PBE run on AgGaTe2 (R3m, rhombohedral) finished: formation energy = -0.21 eV per atom [measured: AgGaTe2 (I-42d): formation enthalpy = -119.6 kJ/mol, or -0.3099 eV/atom (298 K, EMF)]
MACE-MPA-0 (machine-learned potential) run on BeSO4 (F-43m, cubic) finished: volume = 15.0 Å^3/atom [measured: BeSO4 (I-4): volume = 11.59 Å³/atom (diffraction)]
r2SCAN run on Cu2S (Pn-3m) finished: VRH Poisson's ratio = 0.488, longitudinal sound velocity vl (polycrystalline) = 4.082 km s⁻¹, transverse acoustic velocity vT in polycrystalline form = 0.614 km s⁻¹, Debye temperature from elastic constants = 77.48 K [measured: Cu2S (phase not stated): Debye temperature = 145 K]
PET-OMAD-S (machine-learned potential) run on WZrS4, sheet, -0.5% uniaxial strain in its plane, at right angles to a shortest lattice vector finished: strain energy per atom = 0.202 meV per atom, uniaxial membrane stress (negative in compression) = -0.405 N/m
rev-vdW-DF2 run on GePb2C2 (R3m, rhombohedral) finished: volume = 18.7 Å^3/atom
PET-OMAD-S (machine-learned potential) run on ordered Hf0.4Zr0.6N (R-3m, rhombohedral) finished: elastic modulus C44 = 189.1 GPa, VRH Poisson's ratio = 0.262, longitudinal sound velocity vl (polycrystalline) = 6.635 km s⁻¹, transverse acoustic velocity vT in polycrystalline form = 3.767 km s⁻¹, Debye temperature from elastic constants = 550.6 K
LDA run on Ni3Al4 (C2/m, monoclinic), +1% strain along the [010] axis, no transverse cell relaxation finished: DOS within ~0.2 eV of EF = 0.487 states/eV per atom, strain energy per atom = 0.708 meV per atom, longitudinal stress in uniaxial tension (+) or compression (−) = 1.775 GPa
r2SCAN+D4 run on ordered LaCl1.5I1.5 (Amm2, orthorhombic) finished: electron effective mass m* = 1.34 m_e